DFT results

ordered Sn0.5Si0.5C [P3m1] by SevenNet-l3i5 (machine-learned potential) -> volume 13 Å³ per atom
Bi2Sn2Ni3 [C2/m], -3% biaxial strain in the (010) plane, other dimensions held by PBEsol -> density of states within about 0.2 eV of the Fermi level 0.403 states/eV per atom, energy relative to the unstrained cell 24.86 meV/atom, mean in-plane stress, positive in tension -7.702 GPa
PbLi4Se2I2 [P4/mmm] by LDA -> mean electron effective mass 0.27 electron masses
Sn2SiS4 [P21/c] by rev-vdW-DF2 -> volume 24 Å³ per atom
alpha′-Ag3In [Pm-3m] by PBE+SOC -> density of states within about 0.2 eV of the Fermi level 0.307 states/eV per atom, mean Fermi velocity 12.17 10⁵ m/s
γ-CuCl by SevenNet-0+D3(BJ) (machine-learned potential) -> volume 19 Å³ per atom [expt.: volume 19.90 Å³/atom (diffraction)]
AlSiGeTaO8 [I-4m2] by PET-OMat-S (machine-learned potential) -> volume 10 Å³ per atom
Zr2VN3 [P-3m1] by PET-OMAD-S (machine-learned potential) -> lowest optical phonon at the zone centre (negative if imaginary) 149.7 cm⁻¹
Ga13Nb5 [Cmmm], -3% uniaxial strain along [001] by PET-OMAD-S (machine-learned potential) -> volume 16 Å³ per atom [expt.: unstrained Ga13Nb5 (Cmmm): volume 15.99 Å³/atom (diffraction)]
NiPtGeSi [Pm], -1.5% biaxial strain in the (010) plane by PBEsol -> density of states within about 0.2 eV of the Fermi level 0.350 states/eV per atom
ordered ZnSe0.5Te0.5 [P3m1] by PET-OMat-S (machine-learned potential) (remark: without LO-TO splitting) -> highest zone-center phonon frequency 196 cm⁻¹
B2 TiPd [Pm-3m] by PBE -> formation energy -0.5 eV per atom
MnS [Fm-3m] by PBEsol (remark: not the ground state) -> volume 15 Å³ per atom [expt.: volume 17.82 Å³/atom (diffraction)]
ordered Hf0.8Zr0.2N [Immm], +1.5% biaxial strain in the (001) plane by r2SCAN -> calculated band gap 0.0 eV
rocksalt TiN, -1% biaxial strain in the (001) plane by RPBE -> density of states within about 0.2 eV of the Fermi level 0.428 states/eV per atom, mean Fermi velocity 6.980 10⁵ m/s, energy relative to the unstrained cell 4.080 meV/atom, mean in-plane stress, positive in tension -6.732 GPa
Co2CuS4 [Fd-3m] by PBE -> formation energy -0.4 eV per atom
Sn2PbSi5 [Cmm2], +2% biaxial strain in the (001) plane by revPBE -> density of states within about 0.2 eV of the Fermi level 0.064 states/eV per atom
MnSnO3 [R3c], +1% biaxial strain in the (0001) plane by PBEsol -> net magnetic moment 0.0 μB per atom
ZnHgSSe [R3m], at 1 GPa by Stillinger-Weber (force field) (remark: without LO-TO splitting) -> highest zone-center phonon frequency 432 cm⁻¹
V3MgSr4O12 [P1] by PBE+U -> formation energy -2.9 eV per atom
Sn4S2SeTe, freestanding sheet, on the lattice of Ge4S2SeTe by PBEsol -> hole mass (harmonic mean over directions) 0.209 m_e
ScSb3Te6 [R3m] by LDA (remark: doubtful: it includes the strain energy of another functional's geometry) -> formation energy -0.4 eV per atom
Hf4CN3 [C2/m] by PBE -> density of states within about 0.2 eV of the Fermi level 0.270 states/eV per atom
B2NP [P-6m2] by MACE-MPA-0+D3(BJ) (machine-learned potential) (remark: without LO-TO splitting) -> highest zone-center phonon frequency 1307 cm⁻¹
HfTaNb2N4 [Pmm2], -0.5% biaxial strain in the (001) plane by LDA -> volume 10 Å³ per atom
WNbS2Se2 [P-6m2] by LDA+SOC -> density of states within about 0.2 eV of the Fermi level 0.481 states/eV per atom
KBiTi2O6 [I-42m] by PBEsol -> density 6.261 g/cm³, mean distance to the nearest neighbour 2.075 Å, lattice constant a 5.439 Å, lattice constant c 7.887 Å, mean distance from the Bi site to its 12 nearest neighbours 2.745 Å [expt.: K0.5Bi0.5TiO3 (alloy, tetragonal, P4mm): density 5.77 g/cm³ (ceramic, 298 K, X-ray density, powder XRD Rietveld)]
CuAu-ordered Ga2AsP [P-4m2], -4.5% biaxial strain in the (001) plane by GW (G₀W₀@LDA) -> calculated band gap 1.2 eV [expt.: unstrained GaP0.5As0.5 (alloy, F-43m): band gap 2.05 eV]
Zn2BeSSe2 [P3m1] by PBEsol+U -> hole mass (harmonic mean over directions) 0.332 m_e
Mg3CdZn4Se8 [Pm] by PBE -> density 4.370 g/cm³, mean distance to the nearest neighbour 2.522 Å, lattice constant a 7.211 Å, lattice constant b 4.161 Å, lattice constant c 13.66 Å, β of the conventional cell 90.18 °
Ga2NP [P-4m2] by PET-OMat-S (machine-learned potential) -> shear modulus (Hill average) 71.06 GPa, Young's modulus (Hill average) 174.3 GPa, elastic constant C11 229.4 GPa, elastic constant C12 23.02 GPa, elastic constant C13 70.27 GPa, elastic constant C33 170.7 GPa
NbNO [I41md], +3% biaxial strain in the (001) plane by HSE06@PBE -> calculated smallest direct gap 2.698 eV [expt.: NbNO (P21/c): band gap 2.1 eV (film)]